compound	space group	case	lab value	theory	remark	result
Sn2Hg4Se5Te	P3m1	-	-	PBEsol	-	min. optical phonon freq. at Γ (imag. as negative) 19.84 cm⁻¹
ScRhPtPd	Pmmm	-	-	MACE-MPA-0 (machine-learned potential)	-	enthalpy of formation -0.82 eV atom⁻¹
Ta2AuSi	P4/mmm	-	-	HSEsol	without LO-TO splitting	highest phonon wavenumber at q = 0 (without LO–TO splitting) 404 cm⁻¹
InAl3P2As2	R3m	-1% biaxial strain in the (0001) plane	-	r²SCAN0	-	theoretical smallest valence-to-conduction band gap at the same k-point 3.601 eV; strain-induced change in total energy 2.605 meV atom⁻¹; direction-averaged in-plane stress σ_ip (positive for tension) -1.866 GPa
NaPt2S3	R-3m	on the lattice of NaPt2Se3	-	r²SCAN	-	min. optical phonon freq. at Γ (imag. as negative) 34.79 cm⁻¹
TiPd5P	P4/mmm	-	-	LDA	-	density of states within about 0.2 eV of the Fermi energy 0.580 states/eV per atom
Hf2Nb2CN3	Pmmm	-	-	PET-MAD-S 1.6 (machine-learned potential)	-	min. optical phonon freq. at Γ (imag. as negative) 67.44 cm⁻¹
Sr4CoCuAg2N2	I4/mmm	-	-	PBEsol	-	cell volume per atom 20.7 Å3/atom
B5N3PAs	Imm2	+1.5% biaxial strain in the (100) plane	-	LDA	-	theoretical smallest valence-to-conduction band gap at the same k-point 0.360 eV
GeBi2Te4	R-3m	-0.75% uniaxial strain along [1-100]	unstrained GeBi2Te4 (R-3m): volume 29.61 Å³/atom (diffraction)	r²SCAN+rVV10	-	cell volume per atom 32.4 Å3/atom
Au2AgCuIn2	P-4m2	-	-	SevenNet-l3i5 (machine-learned potential)	-	cell volume per atom 21.8 Å3/atom
PbCrF6	R-3	-	-	r²SCAN	-	net magnetization 0.25 μB per atom